Computed values

compound; space group; functional; atomic volume [Å³/atom]; observed
CsTm(SeO3)Cl2; P2_1/c; DFT-r2SCAN; 24.7; volume = 24.56 Å³/atom (diffraction)
Cr-Rh-Ir compound Cr3Rh3Ir2; Immm; DFT-r2SCAN; 13.7; -